DFT results

crystal, space group, system, measured, functional, cell volume per atom [Å³/atom]
Ca3PSb, Pmmn, -, -, PBEsol, 28
hexagonal FeGe, -, +3% uniaxial strain along [0001], unstrained FeGe (P213): volume 12.89 Å³/atom (diffraction), r2SCAN, 15
LaAsO4, "I41/amd, no. 141", -, -, HSE06, 15
HfNiGa, "P-62m, no. 189", -, -, PET-MAD-S 1.6 (machine-learned potential), 15
C4H10N2O2, "Pnma, no. 62", -0.8% biaxial strain in the (100) plane, "unstrained C4H10N2O2 (Pnma): volume 10.03 Å³/atom (293 K, diffraction)", r²SCAN+D4, 9
C3H6N2S, "P21/c, no. 14", at 0.5 GPa, "C3H6N2S (P21/c) at ambient pressure: volume 9.55 Å³/atom (120 K, diffraction)", r²SCAN+D3(BJ), 9
SbPOCl8, "Pnma, no. 62", at 1 GPa, SbPOCl8 (Pnma) at ambient pressure: volume 26.86 Å³/atom (diffraction), HSE06+D3(BJ), 24
Co2IrNi3Ga2, P-4m2, -, -, r2SCAN, 12